First-principles data

Calculations on WRu [P-6m2, no. 187] with SevenNet-0 (machine-learned potential) yield a V/N of 15.1 Å³/atom.
Calculations on a 2D slab of Sb2Ge3O9 (+0.5% uniaxial strain in its plane, at right angles to a shortest lattice vector) with PBE0@PBE yield a calculated direct band gap of 6.383 eV.
Calculations on AuGaSSe [R3m, no. 160] (on the lattice of InGaSSe) with PBE+D3(BJ) yield an electronic density of states near the Fermi level (within about 0.2 eV) of 0.684 states/eV per atom and an average Fermi velocity of 3.966 10⁵ m/s.
Measurements on unstrained BaZr0.5Sn0.5O3 (alloy, Pm-3m) find a band gap of 4.2 eV (UV-vis diffuse reflectance at room temperature). With DFT (r2SCAN), we obtain for Ba2ZrSnO6 [P4/mmm, no. 123] (on the lattice of Pb2ZrSnO6) a calculated direct band gap of 3.480 eV.
Calculations on Ag2CuSn [Pmm2, no. 25] with PET-OMAD-S (machine-learned potential) yield a wavenumber of the lowest-lying optical phonon at the Brillouin zone centre (negative if imaginary) of 67.84 cm-1.
With DFT-PBE, we obtain for ordered Zr0.5Ti0.5MoSi2 [Pmm2, no. 25] (+2% uniaxial strain along [001], other dimensions held) an electronic density of states near the Fermi level (within about 0.2 eV) of 0.600 states/eV per atom, a strain-induced change in total energy of 4.045 meV atom⁻¹ and an applied uniaxial stress (σ > 0 for tension) of 3.999 GPa.
With PET-OMAD-S (machine-learned potential), we obtain for Nb5Sn3 [I4/mcm] an enthalpy of formation of -0.13 eV per atom.
Experiment gives CdO (Fm-3m) a Debye temperature of 450 K. Calculations on monteponite (CdO) with PBE+D3(BJ) yield a transverse elastic wave velocity in the polycrystal of 2.431 km s⁻¹ and a Debye temperature (elastic) of 343.1 K.
With rev-vdW-DF2, we obtain for BiTaSe4 [P-6m2, no. 187] a calculated VBM–CBM gap of 0.00 eV.
Calculations on PdNi6 [Immm, no. 71] (+1.6% biaxial strain in the (010) plane) with DFT-PBEsol yield an electronic density of states near the Fermi level (within about 0.2 eV) of 1.657 states/eV per atom, a spin polarisation of the electronic states near the Fermi level of -79.96 %, a largest atomic spin magnetic moment of 0.669 μB, a strain-induced change in total energy of 3.483 meV atom⁻¹ and a mean in-plane stress σ_∥ (positive = tensile) of 3.099 GPa.
With PET-MAD-S 1.6 (machine-learned potential), we obtain for TaNbTe8 [P422] a compression modulus of 29 GPa.
With DFT-PBEsol, we obtain for InBAs2 [P3m1, no. 156] an electronic density of states near the Fermi level (within about 0.2 eV) of 0.184 states/eV per atom and an average Fermi velocity of 4.240 10⁵ m/s.
Calculations on GeSSe [C2/m, no. 12] with PET-MAD-S 1.6+D3(BJ) (machine-learned potential) yield a compression modulus of 41 GPa.
Calculations on a 2D slab of PbMnCl2I2 (+1.2% biaxial strain in its plane) with DFT-PBEsol yield an electron affinity (EA) of 4.06 eV.
With DFT-PBE, we obtain for Cd2Bi2O7 [C2/m, no. 12] a polycrystalline shear modulus in the Voigt-Reuss-Hill approximation of 17.40 GPa, an E_Hill of 47.55 GPa, a ν_VRH of 0.366, a longitudinal wave velocity of the polycrystalline aggregate of 3.560 km s⁻¹, a transverse elastic wave velocity in the polycrystal of 1.634 km s⁻¹ and a Debye temperature (elastic) of 211.2 K.
Calculations on InScO3 [R-3, no. 148] (on the lattice of InGaO3) with LDA (VWN) yield a calculated VBM–CBM gap of 3.73 eV.
Calculations on MgGeN2 [R3m, no. 160] (at 5 GPa) with PBEsol+D3(BJ) yield a V/N of 11.6 Å³/atom.
In the lab, unstrained FeAl (Pm-3m) shows a density of 5.56 g/cm³. With DFT-PBE, we obtain for CsCl-type FeAl (+1% biaxial strain in the (001) plane) a calculated density of 5.691 g/cm3, an average nearest-neighbour interatomic distance of 2.504 Å, a shortest bond length from Fe to its first coordination sphere of 2.504 Å, a first-shell Fe bond distance (max.) of 2.504 Å and a lattice strain perpendicular to the (001) planes of -1.114 %.
With DFT-PBEsol, we obtain for W2AlN3 [Immm, no. 71] (at 8 GPa) a first-shell W bond distance (max.) of 2.245 Å and a ΔV/V of -2.171 %.
With PET-OMAD-S+D3(BJ) (machine-learned potential), we obtain for AlB3N4 [Imm2] (at 0.5 GPa) a V/N of 10.0 Å³/atom.
With DFT (LDA), we obtain for PtCo3SiGe3 [Pm, no. 6] an electronic density of states near the Fermi level (within about 0.2 eV) of 0.403 states/eV per atom.
When unstrained BN (hexagonal, P63/mmc) is measured, the band gap is 5.9 eV (direct). Calculations on h-BN (-0.5% biaxial strain in the (0001) plane) with GW (G0W0 from PBE) yield a calculated VBM–CBM gap of 4.94 eV.
Calculations on Zr2HfS6 [P-3m1, no. 164] with SevenNet-0 (machine-learned potential) (remark: doubtful: the cell is unstable against strain in DFT) yield a compression modulus of 127 GPa.
With GLLB-SC, we obtain for BaFCl [P4/nmm, no. 129] a m_h* (harmonic average over directions) of 1.702 m_0.
With PBE+D3, we obtain for InGaNAs [P3m1, no. 156] (+0.8% biaxial strain in the (0001) plane) an electronic density of states near the Fermi level (within about 0.2 eV) of 0.314 states/eV per atom and an average Fermi velocity of 4.277 10⁵ m/s.
With DFT-PBEsol, we obtain for In2Ga3AlN6 [P3m1, no. 156] a m_h* (harmonic average over directions) of 0.343 m_0, a polycrystalline shear modulus in the Voigt-Reuss-Hill approximation of 80.10 GPa, an E_Hill of 207.0 GPa, an elastic stiffness c11 of 290.3 GPa and an elastic stiffness c12 of 104.4 GPa.
With DFT (r2SCAN), we obtain for Pb2TiSnO6 [I4/m, no. 87] (remark: doubtful) a m_h* (harmonic average over directions) of 0.945 m_0.
Calculations on Ti4AlC2Bi [P-6m2, no. 187] with DFT-PBE yield a calculated VBM–CBM gap of 0.00 eV.
With DFT-PBE, we obtain for GaSc2N3 [I4/mmm, no. 139] a calculated density of 5.044 g/cm3, an average nearest-neighbour interatomic distance of 2.175 Å, a unit cell dimension a of 3.160 Å, a unit-cell parameter c of 13.29 Å and an average Ga-site bond length (6 nearest neighbors) of 2.217 Å.
Calculations on B20 CoSi [P213] with vdW-DF yield a V/N of 11.4 Å³/atom.
In experiments on ZrN (Fm-3m), the shear modulus is 153 GPa (rock salt, average shear modulus), the Young's modulus is 510 GPa (fcc), the C11 is 471 GPa (295 K, neutron scattering) and the C12 is 88 GPa (295 K, neutron scattering). Calculations on rock salt ZrN with DFT (LDA) yield an electronic density of states near the Fermi level (within about 0.2 eV) of 0.314 states/eV per atom, an average Fermi velocity of 10.65 10⁵ m/s, a polycrystalline shear modulus in the Voigt-Reuss-Hill approximation of 169.5 GPa, an E_Hill of 424.6 GPa, an elastic stiffness c11 of 626.1 GPa and an elastic stiffness c12 of 115.7 GPa.
With DFT-PBEsol, we obtain for BePr3PSe4 [P-43m] a V/N of 26.4 Å³/atom.